TiSi (Cmmm), -0.8% uniaxial strain along [001] by TPSS → density of states within about 0.2 eV of the Fermi level 0.559 states/eV per atom
LuFe₂ (Fd3̄m) by DFT (PBE) → density of states within about 0.2 eV of the Fermi level 0.864 states/eV per atom, spin polarisation near the Fermi level 20.30 %, largest spin moment on one atom 1.702 μB [lab value: ordered moment = 1.67 μB (for Fe, polarized neutron scattering)]
InBi (F4̄3m), ε_biax = -2.4% in the (110) plane by DFT (PBE) (remark: doubtful) → density of states within about 0.2 eV of the Fermi level 0.114 states/eV per atom
HfZrSe₂Te₂ (P2/m), ε_[001] = -1.2%, uniaxial by rVV10 → density of states within about 0.2 eV of the Fermi level 0.171 states/eV per atom, energy relative to the unstrained cell 1.030 meV/atom, uniaxial stress, positive in tension -0.939 GPa
TiPt₂Al₃ (P3̄m1) by DFT (PBEsol) → density of states within about 0.2 eV of the Fermi level 0.754 states/eV per atom
Fe₂Co (Fmmm), ε_biax = +1.5% in the (010) plane by DFT (PBEsol) (remark: doubtful) → density of states within about 0.2 eV of the Fermi level 0.772 states/eV per atom
Sr₂SnFeO₆ (Fm3̄m) by AM05 → density of states within about 0.2 eV of the Fermi level 0.256 states/eV per atom, spin polarisation near the Fermi level 9.89 %, largest spin moment on one atom 3.004 μB
LaFe₂P₂ (I4/mmm) by r2SCAN meta-GGA → density of states within about 0.2 eV of the Fermi level 0.680 states/eV per atom
CoNi6Cu (P4/mmm), +0.8% uniaxial strain along [001] by optB88-vdW → density of states within about 0.2 eV of the Fermi level 1.176 states/eV per atom, spin polarisation near the Fermi level -71.49 %, largest spin moment on one atom 1.670 μB
Mn₃AlSi (Pm3̄m), under 10 GPa pressure by DFT (PBE) (remark: doubtful) → density of states within about 0.2 eV of the Fermi level 0.983 states/eV per atom
PtNi₃GeSi₃ (Pm), +3% strain along the [100] axis, no transverse cell relaxation by DFT-LDA → density of states within about 0.2 eV of the Fermi level 0.289 states/eV per atom, uniaxial stress, positive in tension 8.462 GPa
NiAs-type NiTe (P6₃/mmc), ε_biax = +1% in the (0001) plane by vdW-DF-cx → density of states within about 0.2 eV of the Fermi level 0.622 states/eV per atom, mean Fermi velocity 4.846 10⁵ m/s, energy relative to the unstrained cell 2.152 meV/atom, mean in-plane stress, positive in tension 1.895 GPa
Mn₂FeCo (Immm) by DFT (PBEsol) (remark: doubtful) → density of states within about 0.2 eV of the Fermi level 1.362 states/eV per atom, mean Fermi velocity 2.288 10⁵ m/s
TiNiSi₂ (P4/mmm), ε_biax = +1.5% in the (001) plane by DFT-LDA → density of states within about 0.2 eV of the Fermi level 0.467 states/eV per atom, energy relative to the unstrained cell 4.911 meV/atom, mean in-plane stress, positive in tension 4.160 GPa
Mo₄RuCo (R3̄m), under 1.5 GPa pressure by DFT-LDA → density of states within about 0.2 eV of the Fermi level 1.363 states/eV per atom
LaPd₂ (P6/mmm), ε_biax = +2% in the (0001) plane by DFT (PBEsol) → density of states within about 0.2 eV of the Fermi level 0.580 states/eV per atom, mean Fermi velocity 4.234 10⁵ m/s, mean in-plane stress, positive in tension 3.853 GPa
Hg₂AuBi (F4̄3m) by DFT (PBEsol) (remark: doubtful: the k-mesh, or the interpolation on it, may be too coarse) → density of states within about 0.2 eV of the Fermi level 0.525 states/eV per atom, mean Fermi velocity 7.851 10⁵ m/s
CeZr (R3̄m), +1.5% equibiaxial strain in (0001), other strain components zero by DFT (PBE) → density of states within about 0.2 eV of the Fermi level 2.651 states/eV per atom, mean Fermi velocity 2.354 10⁵ m/s, energy relative to the unstrained cell 4.140 meV/atom, mean in-plane stress, positive in tension 1.991 GPa
HfTi₃Si₄ (Pm) by SCAN → density of states within about 0.2 eV of the Fermi level 0.270 states/eV per atom
WCrB₈ (C2/m) by DFT (PBE) → density of states within about 0.2 eV of the Fermi level 0.116 states/eV per atom
Ti₃Ta₂ (P3m1) by DFT-LDA → density of states within about 0.2 eV of the Fermi level 1.429 states/eV per atom
bcc W, ε_biax = +1% in the (001) plane by SCAN → density of states within about 0.2 eV of the Fermi level 0.408 states/eV per atom, mean Fermi velocity 8.693 10⁵ m/s
C₃Si₅ (P3m1) by DFT (PBE) → density of states within about 0.2 eV of the Fermi level 0.224 states/eV per atom
Pt₃Zn₅ (Pmm2), ε_biax = +1.5% in the (001) plane by optB88-vdW → density of states within about 0.2 eV of the Fermi level 0.341 states/eV per atom